We ran r²SCAN on Ge on the As site in tetragonal Sr₄As₂O (#139) (substituted fraction x = 1/10) and found that its a is 4.873 Å, its cell parameter along the c axis is 16.32 Å, its average of the 9 shortest interatomic distances from the doping site is 3.396 Å and its volume change per atom is 0.445 %.
We ran r²SCAN on orthorhombic HfTi₃N₂ (#31) and found that its a is 3.084 Å, its cell parameter along the b axis is 10.07 Å and its cell parameter along the c axis is 5.047 Å.
We ran GGA-PBEsol on monoclinic HfTi₃Si₄ (#6) and found that its a is 5.035 Å, its cell parameter along the b axis is 3.653 Å, its cell parameter along the c axis is 6.567 Å and its cell angle beta (conventional cell) is 90.54 °.
We ran GGA-PBEsol on Fe on the Co site (site 1 of 2) in monoclinic IrCo₂NiSi₄ (#6) (substituted fraction x = 1/8) and found that its a is 5.343 Å, its cell parameter along the b axis is 3.025 Å, its cell parameter along the c axis is 5.991 Å, its average of the 6 shortest interatomic distances from the doping site is 2.279 Å and its volume change per atom is -0.514 %.
When Cr on the Mo site (site 3 of 3) in orthorhombic WMo₃S₈ (#25) (8.33% Cr-doped) is calculated with PBE+D3(BJ) (remark: doubtful), the a is 3.144 Å, the cell parameter along the b axis is 12.09 Å, the cell parameter along the c axis is 5.445 Å, the average of the 6 shortest interatomic distances from the doping site is 2.313 Å and the volume change per atom is -0.562 %.
When Zn substituting for Ga in monoclinic InGaO3 (C2/m) (25% Zn) is calculated with GGA-PBEsol, the a is 13.11 Å, the cell parameter along the b axis is 3.255 Å, the cell parameter along the c axis is 5.992 Å, the average of the 4 shortest interatomic distances from the doping site is 1.931 Å and the volume change per atom is 1.147 %.
When tetragonal TiHf₂C₂N (#107) is calculated with GGA-PBEsol, the a is 3.169 Å and the cell parameter along the c axis is 13.49 Å.
When tetragonal Fe₂Co₃Ni₃ (#99) is calculated with GGA-PBEsol, the a is 3.486 Å and the cell parameter along the c axis is 6.951 Å.
We ran PBE+D3(BJ) on trigonal Zn₂Cl₃Br (#156) and found that its a is 3.608 Å, its cell parameter along the c axis is 11.86 Å, its ρ_calc is 3.939 g/cc, its average distance from each atom to its closest neighbor is 2.501 Å and its mean bond length at the Zn site for 6-fold coordination is 2.509 Å.
When H2FeO2 (P-3m1) is measured, a = 3.246 Å (CdI2 type) and the density is 3.4 g/cm³ (given as specific gravity). When H2FeO2 (P-3m1) is calculated with r2SCAN+rVV10, the a is 3.232 Å, the cell parameter along the c axis is 4.437 Å, the ρ_calc is 3.719 g/cc, the average distance from each atom to its closest neighbor is 1.200 Å and the average interlayer spacing is 4.437 Å.
When trigonal Au₂CuSn₃ (#164) is calculated with GGA-PBEsol, the a is 4.267 Å, the cell parameter along the c axis is 16.04 Å, the ρ_calc is 10.68 g/cc, the average distance from each atom to its closest neighbor is 2.702 Å and the closest atom–atom distance is 2.591 Å.
When Hf3C2N (Immm) is calculated with GGA-PBEsol, the a is 3.233 Å, the cell parameter along the b axis is 4.564 Å, the cell parameter along the c axis is 9.699 Å, the ρ_calc is 13.31 g/cc, the average distance from each atom to its closest neighbor is 2.278 Å and the closest atom–atom distance is 2.276 Å.
When Cd on the Au site in hexagonal YAuSn (#186) (25% Cd-doped) is calculated with r²SCAN, the a is 4.724 Å, the cell parameter along the c axis is 7.405 Å, the average of the 7 shortest interatomic distances from the doping site is 2.989 Å and the volume change per atom is 1.283 %.
When Sc on the Nb site (site 2 of 2) in rhombohedral ZrNb₃C₄ (#166) (substituted fraction x = 1/12) is calculated with GGA-PBE, the a is 3.209 Å, the cell parameter along the c axis is 31.51 Å, the average of the 6 shortest interatomic distances from the doping site is 2.287 Å and the volume change per atom is 0.400 %.
When Br substituting for Te (site 5 of 5) in MgZn4Te5 (Cm) (1 in 15) is calculated with r²SCAN, the a is 7.625 Å, the cell parameter along the b axis is 4.397 Å, the cell parameter along the c axis is 17.97 Å, the average of the 4 shortest interatomic distances from the doping site is 2.788 Å and the volume change per atom is 0.889 %.
We ran r²SCAN on Nb on the vanadium site in orthorhombic VWN₂ (#44) (substituted fraction x = 1/8) and found that its a is 2.823 Å, its cell parameter along the b axis is 5.525 Å, its cell parameter along the c axis is 4.879 Å, its average of the 6 shortest interatomic distances from the doping site is 2.177 Å and its volume change per atom is 1.565 %.
We ran GGA-PBEsol on B on the C site (site 1 of 2) in monoclinic Si₅C₂Ge₃ (#8) (substituted fraction x = 1/6) and found that its a is 6.157 Å, its cell parameter along the b axis is 3.557 Å, its cell parameter along the c axis is 15.31 Å, its average of the 4 shortest interatomic distances from the doping site is 2.118 Å and its volume change per atom is 0.956 %.
We ran PBE+D3(BJ) on P on the Se site in 1T-hafnium diselenide (#164) (25% P-doped) and found that its a is 3.671 Å, its cell parameter along the c axis is 5.862 Å, its average of the 3 shortest interatomic distances from the doping site is 2.575 Å and its volume change per atom is -6.189 %.
We ran r²SCAN on C on the B site in orthorhombic GaB₂As₃ (#44) (10% C-doped) and found that its a is 3.575 Å, its cell parameter along the b axis is 10.73 Å, its cell parameter along the c axis is 5.103 Å, its average of the 4 shortest interatomic distances from the doping site is 2.106 Å and its volume change per atom is -0.319 %.
As measured, unstrained WC (hexagonal, P-6m2) has a = 2.906, c = 2.838 Å (X-ray diffraction). We ran GGA-PBE on hexagonal tungsten carbide (with -3% equibiaxial strain applied parallel to (0001)) and found that its a is 2.836 Å and its cell parameter along the c axis is 2.881 Å.
When Li (Im-3m) is measured, a = 3.5 Å (bcc, 298 K). When bcc lithium metal is calculated with r²SCAN (remark: doubtful), the a is 3.451 Å.
We ran r²SCAN on W on the Ti site in orthorhombic TiTaC₂ (#59) (substituted fraction x = 1/8) and found that its a is 3.114 Å, its cell parameter along the b axis is 4.401 Å, its cell parameter along the c axis is 6.218 Å, its average of the 6 shortest interatomic distances from the doping site is 2.203 Å and its volume change per atom is 0.019 %.
When Al on the Si site (site 2 of 4) in monoclinic PbSi₂Ge₃ (#8) (25% Al-doped) is calculated with GGA-PBEsol, the a is 21.68 Å, the cell parameter along the b axis is 4.044 Å, the cell parameter along the c axis is 7.145 Å, the average of the 4 shortest interatomic distances from the doping site is 2.481 Å and the volume change per atom is 1.137 %.
When Al on the Si site in rhombohedral Mg₂SnSiO₆ (#146) (substituted fraction x = 1/7) is calculated with r²SCAN, the a is 5.037 Å, the cell parameter along the c axis is 13.68 Å, the average of the 6 shortest interatomic distances from the doping site is 1.921 Å and the volume change per atom is 0.746 %.
We ran PBE+D3(BJ) on Ge on the As site (6-fold site) in monoclinic arsenic(III) sulfide (#12) (substituted fraction x = 1/12) and found that its a is 12.83 Å, its cell parameter along the b axis is 3.571 Å, its cell parameter along the c axis is 8.936 Å, its average of the 6 shortest interatomic distances from the doping site is 2.524 Å and its volume change per atom is -0.509 %.
Experimentally, SrAgAs (P63/mmc) has a = 4.529, c = 8.291 Å (diffraction). When hexagonal SrAgAs (#194) is calculated with r²SCAN, the a is 4.536 Å and the cell parameter along the c axis is 8.394 Å.
Experimentally, Nb2AlC (P63/mmc) has a = 3.106 Å (powder, X-ray diffraction). When Nb₂AlC MAX phase (#194) is calculated with GGA-PBE, the a is 3.115 Å and the cell parameter along the c axis is 13.93 Å.
We ran GGA-PBEsol on Sr substituting for Ba in BaAlBO3F2 (P-62c) (1 in 6) and found that its a is 4.862 Å, its cell parameter along the c axis is 9.263 Å, its average of the 12 shortest interatomic distances from the doping site is 2.815 Å and its volume change per atom is -1.443 %.
We ran r2SCAN+D3(BJ) on trigonal TaWSe₂Te₂ (#156) and found that its a is 3.491 Å and its cell parameter along the c axis is 13.55 Å.
We ran GGA-PBEsol on Sc on the Zr site (next to 6 Ge and 4 Si) in monoclinic ZrTiSi₂Ge₂ (#3) (substituted fraction x = 1/4) and found that its a is 6.159 Å, its cell parameter along the b axis is 5.006 Å, its cell parameter along the c axis is 6.169 Å, its average of the 10 shortest interatomic distances from the doping site is 2.801 Å and its volume change per atom is -0.121 %.
As measured, BaFI (P4/nmm) has a = 4.654, c = 7.962 Å (PbFCl type, single crystal, X-ray diffraction). As measured, BaFI (P4/nmm) has a density of 5.45 g/cm³ (Eu-doped). When matlockite-type BaFI (P4/nmm) is calculated with GGA-PBEsol, the a is 4.613 Å, the cell parameter along the c axis is 7.897 Å, the ρ_calc is 5.598 g/cc, the average distance from each atom to its closest neighbor is 2.969 Å and the mean bond length at the I site for 18-fold coordination is 3.949 Å.
We ran PBE+D3(BJ) on As on the Se site (site 5 of 5) in trigonal Sn₃SSe₅ (#156) (substituted fraction x = 1/20) and found that its a is 3.799 Å, its cell parameter along the c axis is 18.20 Å, its average of the 3 shortest interatomic distances from the doping site is 2.747 Å and its volume change per atom is -0.241 %.